Measurements on PdTe (P63/mmc) find a band gap of 0 eV (a metal, no gap). r²SCAN predicts that hexagonal PdTe has a computed VBM–CBM gap of 0.00 eV.
r2SCAN+rVV10 gives AlOF in Pnma a mass density of 3.44 g/cc, a formation energy with respect to competing phases of 85 meV per atom and an E$_{coh}$ of 6.01 eV atom⁻¹.
r2SCAN+U gives Mo$_{8}$IrSc$_{7}$O$_{32}$ in P1 an average volume per atom of 11.6 A^3/atom.
r²SCAN predicts that a (010)-oriented IrPS surface in Pca2$_{1}$ has a molecular H$_{2}$ adsorption energy (DFT, r2SCAN) of -0.48 eV.
r²SCAN gives Ba$_{3}$V$_{6}$O$_{19}$ in P1 a mass density of 3.94 g/cc, a formation energy with respect to competing phases of 39 meV per atom and an E$_{coh}$ of 5.85 eV atom⁻¹.
r²SCAN gives a (210)-oriented cubic Laves phase Cr$_{2}$Hf surface a specific surface energy of 2.31 J m⁻².
r²SCAN predicts that Bi$_{2}$Ba$_{2}$O$_{5}$ in P-3 has a computed E$_{g}$^dir of 3.47 eV.
r²SCAN gives the (221) surface of Hf2WSi2 in P4/mbm a specific surface energy of 2.43 J m⁻².
r²SCAN predicts that ScGaO3 in Pna21 has a magnetic moment of 0.00 μB per atom.
r²SCAN gives Ga$_{2}$Ir$_{3}$Sc in Cmmm a computed VBM–CBM gap of 0.00 eV.
r2SCAN+rVV10 predicts that NbMoTe3I in C2/m has an average volume per atom of 27.4 A^3/atom.
r²SCAN gives a (0001)-oriented Zr$_{3}$HfN$_{2}$ surface in P-3m1 a specific surface energy of 2.01 J m⁻².
r²SCAN predicts that Mg$_{3}$Lu$_{2}$O$_{6}$ in Cmc2$_{1}$ has a bulk modulus of 155 GPa.
r2SCAN+rVV10 predicts that ScCuS$_{2}$ in P-3m1 has a magnetic moment of 0.00 μB per atom.
HSE predicts that YLiH$_{4}$ in Pban has a computed VBM–CBM gap of 3.29 eV.
r²SCAN gives V$_{2}$Cu$_{2}$O$_{7}$ in Fdd2 a modulus of rigidity of 30 GPa and an E-modulus of 81 GPa.